Within VASP (PBEsol), CdTe, doped with 10^17.3 cm⁻³ As and 10^16.8 cm⁻³ Cl, grown at 420 °C with anion share 0.2 is found to have a log10 of the p-type carrier density in 1/cm³ of 17.07, an acceptor ionisation energy of 0.0498 eV, a log₁₀(solubility/cm⁻³) of 18.65 and a supersaturation of the dopant of -0.0948 eV.
CsCl-type AlIr was studied in DFT (r2SCAN), where its mean atomic volume equals 13.4 Å³ per atom.
Within HSE06+D3, tetragonal Be<sub>2</sub>TeSe (I-42d, No. 122) is found to have an E<sub>form</sub> of -0.67 eV/atom.
Within DFT (PBEsol), Sr2ScSbO6 (C2/m) (remark: without LO-TO splitting) is found to have a highest Γ-point phonon frequency of 760 1/cm.
Within r2SCAN+rVV10, orthorhombic VPbO<sub>3</sub>Cl (Pnma, No. 62) is found to have a mean atomic volume of 15.6 Å³ per atom.
SiC: 4H-SiC with 1 N and 1 H added, structure 735f0d was studied in our DFT code (PBEsol), where its net change in energy since the start equals -0.59 eV.
Chevrel-phase Mo<sub>6</sub>SnS<sub>8</sub> was studied in DFT (r2SCAN), where its E<sub>form</sub> equals -0.75 eV/atom.
Within DFT (r2SCAN), a monoclinic scandium oxide fluoride(111) slab (P2<sub>1</sub>/c, No. 14) is found to have a surface energy per unit area of 0.95 J/m2.
the cation-first Al<sub>3</sub>InAs<sub>4</sub>/SiGe<sub>6</sub>Sn interface with SiGe<sub>6</sub>Sn under −0.8% strain was studied in DFT (PBEsol), where its barrier strain magnitude equals 1.23 %.
Within HSE (32% exact exchange), O in Al38Ga10N48 is found to have an energy above the composition-weighted average of the unstrained binaries of 7 meV per cation.
ZnTe on GaInAsSb at +0.25% strain, cation first was studied in HSE06 with PBE spin-orbit shift and PBE potential alignment (remark: positive if it keeps its carrier in the second material), where its valence band offset equals 0.795 eV and its conduction-band offset ΔE<sub>c</sub> equals 1.14 eV.
cubic PdIr<sub>3</sub>Gd<sub>4</sub> (Im-3m, No. 229) was studied in DFT (r2SCAN), where its mean atomic volume equals 20.8 Å³ per atom.
Within DFT (r2SCAN), Ni2ZnGe (P21) is found to have a net magnetic moment μ of 0.00 μB per atom.
the NbC/AlN/GaN heterostructure at −1% strain with 12 monolayers of AlN and In in atomic layer 5 of the channel was studied in our DFT code (PBE) (remark: planes in order from the GaN), where its two-dimensional carrier density n<sub>2D</sub> equals 21.0 10¹²/cm², its average Φ<sub>B</sub> equals 2.01 eV, its buckling height of the least buckled nitride plane equals 0.59 angstrom, its two-dimensional electron gas (2DEG) depth equals 10.1 angstrom and its sub-band splitting equals 0.921 eV.
the ruthenium (10-11) twin interface containing beryllium and copper solutes was studied in DFT (PBE), where its W<sub>sep</sub> equals 4.69 J/m2, its strengthening/embrittling energy (positive if embrittling) equals 0.530 eV per solute, its energy of segregation of the least tightly bound solute equals -0.542 eV and its GB excess volume equals 0.831 angstrom.
Within DFT (r2SCAN), tetragonal TlNi<sub>2</sub>Tb<sub>5</sub> (I4/mcm, No. 140) (remark: 4f levels left out) is found to have a calculated E<sub>g</sub> of 0.00 eV.
Within r2SCAN+rVV10, a cubic Pd<sub>3</sub>KSi(100) slab (Pm-3m, No. 221) is found to have a surface energy per unit area of 0.50 J/m2.
Within DFT (r2SCAN), a tetragonal Al<sub>12</sub>Ni(105) slab (I4/mmm, No. 139) (spin polarisation off) is found to have a workfunction of 4.10 eV.
Within DFT (PBEsol), the cation-first Al<sub>4</sub>PAs<sub>3</sub>/Ga<sub>2</sub>In<sub>2</sub>PAs<sub>3</sub> interface with Ga<sub>2</sub>In<sub>2</sub>PAs<sub>3</sub> under +0% strain is found to have a barrier strain magnitude of 3.48 %.
Within DFT (PBEsol), tetragonal Ni<sub>2</sub>TiMg<sub>2</sub> (I4mm, No. 107) is found to have a mean atomic volume of 15.3 Å³ per atom.
The (001) surface of Ag11As (C2/m) was studied in DFT (PBEsol), where its workfunction equals 4.58 eV.
Pt-covered Os(0001) held at 150 °C was studied in our DFT code (PBE), where its mean d-band energy equals -2.79 eV, its min. ΔE<sub>ex</sub> with the 2nd layer equals 0.94 eV, its adsorption energy of CO equals -1.43 eV, its stretching frequency ν(M–CO) at the on-top site equals 477 1/cm and its stretching frequency ν(C–O) for top-site CO equals 2071 1/cm.
Within hybrid DFT (HSE06), orthorhombic TlSbF<sub>8</sub> (Cmmm, No. 65) is found to have a calculated E<sub>g</sub> of 5.00 eV.
orthorhombic FeIBr (P222<sub>1</sub>, No. 17) was studied in r2SCAN+rVV10, where its D<sub>calc</sub> equals 4.43 g/cm³, its decomposition energy ΔE<sub>d</sub> (compound minus competing phases) equals 67 meV atom⁻¹ and its energy of cohesion equals 3.08 eV/atom.
As measured, ThO2 (fluorite (cubic), Fm-3m) has a band gap of 5.4 eV (single crystal, spectroscopic ellipsometry). Within hybrid DFT (HSE06), orthorhombic thorium(IV) oxide (Pnma, No. 62) is found to have a calculated E<sub>g</sub> of 5.10 eV.
Within DFT (r2SCAN), CsCl-type LiAu (Pm-3m) is found to have a net magnetic moment μ of 0.00 μB per atom.
Within DFT (r2SCAN), cubic Cu<sub>4</sub>MgLu (F-43m, No. 216) is found to have an E<sub>form</sub> of -0.24 eV/atom.
a tetragonal CdPd<sub>2</sub>Yb<sub>2</sub>(110) slab (P4/mbm, No. 127) was studied in DFT (r2SCAN), where its surface energy per unit area equals 1.14 J/m2.
Within r2SCAN+rVV10, rhombohedral ZnPbF<sub>6</sub> (R-3, No. 148) is found to have a conduction-band density of states effective mass of 0.64 m₀, an electron effective mass in the lightest direction of 0.61 m₀, a heaviest principal electron mass of 0.68 m₀, a splitting between the lowest and next conduction bands at the conduction band minimum of 5.00 eV, a hole DOS mass of 11.80 m₀ and an effective hole mass m<sub>h</sub>* along the direction of smallest mass of 2.26 m₀.
orthorhombic ZnRaOTe (Cmcm, No. 63) was studied in DFT (r2SCAN) (remark: without LO-TO splitting), where its highest Γ-point phonon frequency equals 531 1/cm.
Within a learned potential, on a structure that the potential relaxed and DFT didn't, cubic PtLa<sub>3</sub> (Pm-3n, No. 223) is found to have a mean atomic volume of the structure optimised with a machine-learned potential and not with DFT of 27.54 Å³ per atom, a MLFF formation energy E<sub>form</sub> of the MLFF-optimised structure without DFT re-optimisation of -0.232 eV/atom and an energy relative to competing phases from a machine-learning potential, on a geometry optimized with the potential but not with DFT of 374 meV atom⁻¹.
Within r2SCAN+rVV10, a tetragonal Al<sub>2</sub>Pd<sub>4</sub>CsTe<sub>2</sub>(001) slab (I4/mmm, No. 139) is found to have a surface energy per unit area of 0.39 J/m2.